Calculations on InGaAl2P4 (space group P-42m) (-1.2% uniaxial strain along [001]) with DFT-PBE yield a unit cell dimension a of 5.644 Å, a c-axis length of 5.533 Å, a density of 3.415 g/cc, an average nearest-neighbor distance of 2.411 Å, a shortest In nearest-neighbour distance of 2.534 Å and a longest In–neighbour distance in the first coordination sphere of 2.534 Å. With PBE+D3(BJ), we obtain for ordered GaTe₀.₅Se₀.₅ (space group P-6m2) (under biaxial strain of -3% in the (0001) plane, other dimensions fixed) an effective mass of electrons of 0.27 m0. Calculations on Al2 La1 O6 Sc1 (space group Imm2) (at p = 3 GPa) with DFT-PBEsol yield a lowest Γ-point phonon frequency excluding acoustic modes (imaginary reported as negative) of -127.0 cm⁻¹, a mean high-frequency relative permittivity of 4.626 and a zero-frequency electronic refractive index (directional average) of 2.151. Calculations on LaBC (space group I4mm) with DFT (LDA) yield a cell volume per atom of 17.5 Å³ per atom. With DFT-PBEsol, we obtain for Ba2 Ca1 O6 Os1 (space group Fm-3m) ((111) biaxial strain, ε = +2.25%) (remark: doubtful) a shortest Os nearest-neighbour distance of 1.933 Å and a longest Os–neighbour distance in the first coordination sphere of 1.933 Å. Calculations on As1 Bi1 Cu2 Mn2 (space group P4mm) with SevenNet-l3i5 (machine-learned potential) yield a formation energy per atom of 0.14 eV atom⁻¹. Calculations on C1 Hf1 N2 Nb2 (space group I4mm) (same cell size and shape as HfZr₂CN₂) with DFT-PBE yield a ρλ along the c-axis of 120.4 10⁻¹⁶ Ω m². With DFT-PBE, we obtain for β-Si3N4 (space group P63/m) (+2.4% biaxial strain in the (0001) plane, other dimensions held) a calculated direct band gap of 4.410 eV. As measured, unstrained Si3N4 (Fd-3m) has a band gap of 5.05 eV.